Calculated properties

With PET-OMat-S+D3(BJ) (machine-learned potential), we obtain for Kr in Fm-3m (at 8 GPa) a cell volume per atom of 30 Å³/atom.
With r²SCAN, we obtain for Cs5CuAs2 in R-3m, No. 166 a cell volume per atom of 39 Å³/atom.
With r²SCAN+rVV10, we obtain for Rh7Ag in Fm-3m, No. 225 ((001) in-plane biaxial strain of +1.2%) a cell volume per atom of 14 Å³/atom.
With SCAN, we obtain for wolframite-type MgWO4 a cell volume per atom of 11 Å³/atom. In the lab, it shows a volume of 10.98 Å³/atom (diffraction).
Calculations on Ni3PdPt4Pb4 in I4mm, No. 107 ((100) in-plane biaxial strain of +1.5%) with r²SCAN yield a cell volume per atom of 18 Å³/atom.
With GFN1-xTB (tight binding), we obtain for GaAlP2 in C2/m, No. 12 a cell volume per atom of 23 Å³/atom.
With MACE-MPA-0 (machine-learned potential), we obtain for Ba2CdAs2 in Ibam, No. 72 a cell volume per atom of 33 Å³/atom. In experiments on Ba2CdAs2 (Cmc21), the volume is 32.18 Å³/atom (150 K, diffraction).
Calculations on C3H3N7O3 in P-1 (-0.8% biaxial strain in the (100) plane) with PET-MAD-S 1.6+D3(BJ) (machine-learned potential) yield a cell volume per atom of 11 Å³/atom. Experiment gives unstrained C3H3N7O3 (P-1) a volume of 10.86 Å³/atom (150 K, diffraction).
With GGA-PBEsol, we obtain for In2AlGaSe6 in P1, No. 1 (uniaxial strain ε = +2.25% along [001]) a cell volume per atom of 27 Å³/atom.
With WC, we obtain for Ba3InO in Pm-3m a cell volume per atom of 32 Å³/atom.
With r²SCAN+SOC, we obtain for SnSi4Ge4C in Cm, No. 8 a cell volume per atom of 20 Å³/atom.
Calculations on Sr2Ta2O7 in Cmc21, No. 36 ((001) in-plane biaxial strain of +3%) with SevenNet-l3i5 (machine-learned potential) yield a cell volume per atom of 15 Å³/atom. Experiment gives unstrained Sr2Ta2O7 (Cmc21) a volume of 13.84 Å³/atom (diffraction).
With EAM (force field), we obtain for TiPd2Ag4 in C2/m (remark: doubtful: it relaxed to a cell whose proportions differ from the given one's by over 8%) a cell volume per atom of 16 Å³/atom.
Calculations on Mg4S2SeTe in I-42m with r²SCAN yield a cell volume per atom of 26 Å³/atom.
Calculations on Sc4GeSe3 in P2/c, No. 13 with GGA-PBEsol yield a cell volume per atom of 20 Å³/atom.
With GGA-PBEsol, we obtain for Ag6Cu2Zn in Fmmm, No. 69 a cell volume per atom of 15 Å³/atom.
With PET-OMat-S (machine-learned potential), we obtain for BeHg4Se5 in I-4, No. 82 ((100) in-plane biaxial strain of -0.8%) a cell volume per atom of 27 Å³/atom.
Calculations on CFN in I4mm, No. 107 (under an applied pressure of 4 GPa) with optB88-vdW yield a cell volume per atom of 13 Å³/atom.
Calculations on α-UO3 in P-3m1, No. 164 with GGA-PBEsol yield a cell volume per atom of 13 Å³/atom. Experimentally, UO3 (Pm-3m) has a volume of 17.82 Å³/atom (diffraction).
With GGA-PBEsol, we obtain for Zr2SeS in C2/c a cell volume per atom of 18 Å³/atom.
With GGA-PBEsol, we obtain for K4HgP2 in R-3m, No. 166 ((11-20) in-plane biaxial strain of +0.5%) a cell volume per atom of 35 Å³/atom. Experimentally, unstrained K4HgP2 (R-3m) has a volume of 35.78 Å³/atom (diffraction).
Calculations on Co2TaSi2 in I4/mmm, No. 139 ((100) in-plane biaxial strain of -1.2%) with PET-OMat-S (machine-learned potential) yield a cell volume per atom of 13 Å³/atom.
Calculations on Ti3Cu4 in I4/mmm, No. 139 with SevenNet-l3i5 (machine-learned potential) yield a cell volume per atom of 14 Å³/atom. When it is measured, the volume is 13.86 Å³/atom (diffraction).
With PET-OMat-S (machine-learned potential), we obtain for HfTi2Pt4Sb4 in Ama2 a cell volume per atom of 22 Å³/atom.
Calculations on Si2GeSn in P2/m, No. 10 ((010) in-plane biaxial strain of +1.5%) with LDA yield a cell volume per atom of 24 Å³/atom.
Calculations on B2 FeCo with SCAN+rVV10 yield a cell volume per atom of 11 Å³/atom. Experiment gives it a volume of 11.66 Å³/atom (diffraction).
With revTPSS, we obtain for UCaO4 in R-3m a cell volume per atom of 13 Å³/atom.
Calculations on Ti5Cu6Al in Immm, No. 71 ((010) in-plane biaxial strain of +1.6%) with r²SCAN yield a cell volume per atom of 14 Å³/atom.
With r²SCAN, we obtain for Ti5Ir3 in Im-3m, No. 229 a cell volume per atom of 15 Å³/atom.
Calculations on PbHgSe2 in C2/m, No. 12 with r²SCAN yield a cell volume per atom of 26 Å³/atom.
With r²SCAN+D3(BJ)-ATM+SOC, we obtain for K2TaAlO6 in P4/mmm, No. 123 (ordered P4/mmm structure with 67% unlike-atom pairs) a cell volume per atom of 12 Å³/atom.
With HSE06+D3, we obtain for C2H8CdI2N4Te2 in P21/c, No. 14 a cell volume per atom of 18 Å³/atom.